Calculated properties

Ta5AuS (F-43m), P substituting for S, 1 in 4 by DFT (PBE) => density of states within about 0.4 eV of the Fermi level 0.585 states/eV per atom
Hf₃ZrN₄ (Pm3̄m, No. 221) by DFT (PBE) => density 11.97 g/cm³, mean distance to the nearest neighbour 2.279 Å, lattice constant a 4.558 Å, mean distance from Hf to its 6 nearest neighbours 2.279 Å, mean distance from Zr to its 6 nearest neighbours 2.279 Å
gallium tantalate (110) (I4₁/amd, No. 141), 9.1 Å film by DFT (PBEsol) => ionization energy 7.62 eV
copper thiochromite (I4₁/amd, No. 141), neutral copper antisite on the chromium site, 28-atom cell by DFT (PBEsol) => mean outward shift of the defect site's first shell of neighbours 0.039 Å, largest shift of a host atom 0.061 Å
Sr₂ZrTiO₆ (I4/m, No. 87) by MACE-MPA-0 (machine-learned potential) => energy of formation -3.33 eV/atom
ScAuSi (112̄0) (P6̄m2, No. 187), 6.3 Å film by DFT (r2SCAN) => surface energy 1.56 J/m2
zirconium titanate (100) (P2₁, No. 4), 9.9 Å film by revTPSS (remark: doubtful: it includes the strain energy of another functional's geometry) => surface energy 1.30 J/m2
SiSn (Ama2, No. 40), arsenic at the silicon position (3-fold site), 1 in 16 by DFT (PBE) (remark: doubtful: it includes the strain energy of another functional's geometry) => substitution energy -0.48 eV
InC (Fm3̄m, No. 225), neutral carbon-site vacancy, 32-atom cell, In-rich by PET-OMAD-S (machine-learned potential) => defect formation energy -0.81 eV
Sn2GeSe6 (C2/m), sheet, 1 layer by r2SCAN+D3(BJ) => energy of formation -0.26 eV/atom
PdPtSTe (Pmm2), neutral Te vacancy, 32-atom cell, from the pure elements by DFT (PBE) (remark: doubtful: it includes the strain energy of another functional's geometry) => defect formation energy 1.79 eV
BePdF6 (R-3), Pt substituting for Pd, 1 in 4 by DFT (PBE) => lattice constant a 4.836 Å, lattice constant c 12.79 Å, mean distance from the doped site to its 6 nearest neighbours 1.959 Å, change in volume per atom 0.332 %
half-Heusler TaFeSb by DFT (r2SCAN) => mean electron mass 0.35 m_e
CoCuSn₂ (101̄0) (P3̄m1, No. 164), 3.4 Å film by DFT (r2SCAN) (remark: doubtful: it includes the strain energy of another functional's geometry) => surface energy 1.14 J/m2
SnSSe (P2₁/m, No. 11), ultrathin sheet, 2 layers by PBE+rVV10L => ionization energy 6.07 eV
In₄GaAs₅ (112̄0) (R3m, No. 160), 6.4 Å film by DFT (PBEsol) => mean distance to the nearest neighbour 2.575 Å, distance between the film's outermost nuclei 4.848 Å, shortest distance between two atoms 2.425 Å
α-cristobalite silica (001) (P4₃2₁2, No. 96), 7.0 Å film by hybrid DFT (HSE06) => ionization energy 9.32 eV; vs lab value: SiO2 (amorphous): ionisation energy = 9.4 eV
CoPt2Ni3 (C2/m) by EAM (force field) => bulk modulus 199 GPa
GaAl₂As₃ (100) (Imm2, No. 44), 6.1 Å film by DFT (PBE) => surface energy 0.71 J/m2
Ga₂TeSe, ultrathin sheet by HSE06@PBE => ionization energy 5.93 eV
TiSn₃S₇Se, ultrathin sheet by DFT (PBE) => electron affinity 5.95 eV
CoAg (112̄0) (R3̄m, No. 166), 4.0 Å film by MACE-MPA-0 (machine-learned potential) => surface energy 1.18 J/m2
diplatinum silicide (Pnma, No. 62) by WC => volume 14.6 Å³/atom; vs lab value: Pt2Si (I4/mmm): volume = 15.49 Å³/atom (diffraction)
Ga₂Al₂GeO₈ (001) (C2/m, No. 12), 22.9 Å film by DFT-LDA (remark: doubtful: it includes the strain energy of another functional's geometry) => surface energy 2.02 J/m2
TiO2, (110) film, about 8 Å thick, with S for the outermost O by RPBE => calculated band gap 0.00 eV
Ga₂SeS (P6̄m2, No. 187) by PBE+D3 => calculated widest gap near the Fermi level 0.914 eV, calculated gap between filled and empty levels 0.914 eV
Co₃NiSi₈ (I4/mmm, No. 139), neutral cobalt-site vacancy (site 2 of 2), 24-atom cell by DFT-LDA => mean outward shift of the defect site's first shell of neighbours -0.050 Å, largest shift of a host atom 0.077 Å
TiO, (11-20) film, about 8 Å thick, with Sn for the outermost Ti by DFT (PBE) => density of states within about 0.2 eV of the Fermi level 0.491 states/eV per atom
MoAsBr, selenium at the bromine position in a sheet, 1 in 12 by DFT (PBEsol) => lattice constant a 3.255 Å, height between the outermost atoms 3.528 Å, mean distance from the doped site to its 3 nearest neighbours 2.488 Å, change in area per atom 0.844 %
FePtNi₆ (P4/mmm, No. 123), neutral nickel-site vacancy (next to 4 Fe and 8 Ni), 32-atom cell, from the pure elements by PET-OMat-S (machine-learned potential) => defect formation energy 1.69 eV
InAl2NP2 (P3m1) by MACE-MPA-0+D3(BJ) (machine-learned potential) => volume 18.3 Å³/atom
Zr₂NbCN₂ (Imm2, No. 44) by DFT (r2SCAN) => volume 11.9 Å³/atom